CHGNet 0.3.0 (machine-learned potential) run on GaAlN₂ (space group Cm), -1% biaxial strain in the (010) plane finished: atomic volume = 11.1 Å³ per atom
r2SCAN+D3(BJ) run on CuGaO2 (space group I4mm) finished: a = 3.813 Å, length of lattice vector c = 6.953 Å, crystal density = 5.430 g/cm^3, mean nearest-neighbour distance = 1.971 Å, minimum first-shell coordination distance d_min of Cu = 1.963 Å, longest Cu bond length in the first coordination shell = 1.963 Å; vs lab value: CuGaO2 (R-3m): density 6.034 g/cm³ (X-ray)
DFT-PBEsol run on Co (space group Fm-3m) finished: atomic volume = 10.5 Å³ per atom; vs lab value: volume 11.13 Å³/atom (291 K, diffraction)
B3LYP run on GaPO₄ (space group C222₁), -0.8% uniaxial strain along [010] finished: calculated bandgap = 6.76 eV; vs lab value: unstrained GaPO4 (P3121): band gap 7.1 eV
HSE06@PBE run on AlN, atomically thin sheet finished: calculated direct band gap = 4.939 eV
DFT-HSE06 run on Cd₂FeClBr₅ (space group P3m1), -2.25% biaxial strain in the (0001) plane finished: calculated bandgap = 0.00 eV
DFT-PBE run on CrVCN (space group R3m) finished: formation enthalpy = -0.45 eV per atom
DFT-PBEsol run on Hf₄Sn₂CN (space group P-3m1) finished: atomic volume = 16.6 Å³ per atom
DFT-PBEsol run on Ni₂InGe (space group Fm-3m) finished: a = 6.039 Å, crystal density = 9.195 g/cm^3, mean nearest-neighbour distance = 2.615 Å
DFT-PBE run on YAlPAs (space group R3m) (remark: doubtful) finished: harmonic mean of the directional hole effective masses = 1.425 m_0
DFT-PBEsol run on SnGeO₄ (space group Pnc2), -1.5% biaxial strain in the (001) plane finished: effective mass of electrons = 0.20 m_0
DFT (LDA) run on IrCo (space group R-3m) finished: a = 2.612 Å, length of lattice vector c = 12.32 Å, crystal density = 17.19 g/cm^3, mean nearest-neighbour distance = 2.548 Å, minimum first-shell coordination distance d_min of Ir = 2.548 Å, longest Ir bond length in the first coordination shell = 2.612 Å
MS2 run on ZrGeO₄ (space group Cmmm), on the lattice of TiGeO4 finished: calculated bandgap = 1.98 eV
DFT-PBEsol run on ZnGeN₂ (space group R3m) finished: atomic volume = 11.5 Å³ per atom; vs lab value: ZnGeN2 (Pna21): volume 11.40 Å³/atom (diffraction)
PBE+D3 run on CdHgBr₄, atomically thin sheet finished: valence band maximum below the vacuum level = 7.06 eV
DFT-r2SCAN run on TiMoCu (space group F-43m) finished: DOS within ~0.2 eV of E_F = 0.382 states/eV per atom, ⟨v_F⟩ = 2.268 10⁵ m/s, spin polarisation near the Fermi level = -52.81 %, largest atomic spin magnetic moment = 1.507 μB
DFT (LDA) run on WCrGe₂Si₂ (space group Amm2), -2% biaxial strain in the (100) plane finished: atomic volume = 12.7 Å³ per atom
DFT-PBE run on TiWCo₄ (space group F-43m), -1% uniaxial strain along [110] finished: DOS within ~0.2 eV of E_F = 1.590 states/eV per atom, spin polarisation near the Fermi level = -16.06 %, largest atomic spin magnetic moment = 0.428 μB, elastic strain energy = 1.285 meV/atom, longitudinal stress in uniaxial tension (+) or compression (−) = -3.254 GPa
DFT-PBEsol run on Li₂AgIn (space group F-43m) finished: crystal density = 5.771 g/cm^3, mean nearest-neighbour distance = 2.806 Å, a = 6.481 Å, mean bond length between the Ag site and its 8 nearest neighbours = 2.806 Å; vs lab value: a = 6.58 Å (X-ray powder diffraction)
PET-OMAD-S (machine-learned potential) run on InGa₃Sb₂P₆ (space group P-4m2) finished: formation enthalpy = 0.02 eV per atom
DFT-r2SCAN run on double perovskite Cs₂AgInF₆ (space group Fm-3m), +3% uniaxial strain along [001], other dimensions held finished: mean nearest-neighbour distance = 2.354 Å, minimum first-shell coordination distance d_min of Ag = 2.431 Å, longest Ag bond length in the first coordination shell = 2.564 Å
DFT-PBE run on Mg₁₁La₅Co₆ (space group Cmmm) finished: a = 14.40 Å, b lattice parameter = 15.05 Å, length of lattice vector c = 4.483 Å
DFT-PBEsol run on YBa₂NbO₆ (space group P4/mmm) finished: atomic volume = 15.1 Å³ per atom; vs lab value: YBa2NbO6 (Fm-3m): volume 14.99 Å³/atom (diffraction)
DFT (LDA) run on PbGeCSi (space group R3m), at 16 GPa finished: calculated bandgap = 0.00 eV